First-principles data

[r2SCAN] Zr-Rh-Ga compound Zr₄RhGa (I422): formation energy = -0.55 eV/atom
[r2SCAN+rVV10] SbAs₃Se₆ (P2₁): net magnetic moment = 0.00 μB/atom
[r2SCAN] Sc₁₅CoGe₃₂ (scandium cobalt germanide) (Cm): volume = 18.2 Å³/atom
[r2SCAN] Ta-Mn-Ir compound Ta₂Mn₃Ir (R3̄m), (101̄1) surface: surface energy = 2.47 J/m2
[r2SCAN+rVV10] Pd-Pt-Bi compound Pd₂PtBi (Pmma): bulk modulus = 159 GPa
[r2SCAN] Al₄SiC₄ (Pnma), (001) surface: surface energy = 1.95 J/m2
[r2SCAN+rVV10] La-Zn-Bi compound La₂ZnBi₄ (P4̄m2): elongation of the equilibrium shape = 1.02, flatness of the equilibrium shape = 1, share of the equilibrium shape on its main form of face = 26 %, mean surface energy of the equilibrium shape = 0.842 J/m², formation energy of a 5 nm particle = -0.579 eV per atom, sphericity of the equilibrium shape = 0.97
[r2SCAN] Ti-Ta-W compound TiTa₄W₃ (Pmmm): surface energy of the lowest termination of the easiest face = 2.26 J/m², work function of the lowest termination of the easiest face = 4.46 eV
[r2SCAN+rVV10] Rb₆OBr₄ (R3̄c), (112̄0) surface: surface energy = 0.21 J/m2
[RPBE] Co-Al compound Co₅Al₆ (P3̄m1), (0001) surface: adsorption energy of whole N2 in RPBE = -0.56 eV
[r2SCAN] one-dimensional long-period superstructure PdCu₃ (P4/mmm), (112) surface: surface energy = 1.79 J/m2
[r2SCAN+rVV10] Tl2Sn2S5 (C2/c): formation energy = -0.51 eV/atom
[r2SCAN] TmPdGa5 (P4/mmm), (100) surface: surface energy = 0.96 J/m2
[r2SCAN+rVV10] C₂O₃F₂ (P2₁2₁2₁): net magnetic moment = 0.00 μB/atom
[r2SCAN+D4] SmBi₂O₄Br (P4/mmm): formation energy = -2.19 eV/atom
[r2SCAN] La-Pt-Al compound LaPt₂Al₃ (C2/m), (113̄) surface: work function = 3.99 eV
[r2SCAN] LiMoO₂(AsO₄) (Pna2₁): volume = 11.4 Å³/atom; vs observed: volume 11.39 Å³/atom (diffraction)
[r2SCAN+rVV10] Ni-Ir compound Ni₂Ir (Immm), (011) surface: work function = 4.97 eV
[r2SCAN] LiMnZn6 (P4/mmm): volume = 13.9 Å³/atom
[r2SCAN+rVV10] La₂ZnO₄ (lanthanum zinc oxide) (Pnma): depth of the self-trapped electron's level = 2.44 eV, electron self-trapping energy = 0.88 eV
[r2SCAN] Lu₃TlC (lutetium thallium carbide) (Pm3̄m), (210) surface: work function = 3.20 eV
[r2SCAN] delafossite CuScO₂ (R3̄m) (remark: no self-trapped carrier was found): hole self-trapping energy = 0.00 eV
[HSE06] CaSn₄Te₅ (calcium tin telluride) (I4/mmm): computed least direct gap = 0.53 eV, computed band gap with spin-orbit coupling = 0.32 eV
[r2SCAN+rVV10] Rb₃SbSe₃ (P2₁3): volume = 36.7 Å³/atom; vs observed: volume 37.37 Å³/atom (diffraction)